Calculated properties

- orthorhombic ordered Cs0.25Rb0.5K0.25H (Cmmm, orthorhombic): DFT-LDA hole mass (harmonic mean over directions) 0.717 m_e, shear modulus (Hill average) 8.01 GPa, Young's modulus (Hill average) 20.87 GPa, highest zone-centre vibration of the computed cell 753.8 cm⁻¹, energy of mixing from Rb3KH4 and Cs3KH4 in the Cmmm structure -0.865 meV/atom, Poisson's ratio (Hill average) 0.303
- cubic Be4IrTl (F-43m, cubic): GGA-PBEsol bulk modulus 166 GPa
- orthorhombic MgTiO3 (Cmc2_1, orthorhombic): GGA-PBEsol transverse speed of sound in a polycrystal 5.047 km/s, elastic Debye temperature 767.4 K; vs measured: MgTiO3 (R-3): Debye temperature 687 K (from elastic constants, from the density and sound velocities measured by Liebermann); MgTiO3 (ilmenite structure, R-3): transverse speed of sound 4.49 km/s (polycrystal)
- NbSe2IBr (P-1): r2SCAN+SOC calculated band gap 1.15 eV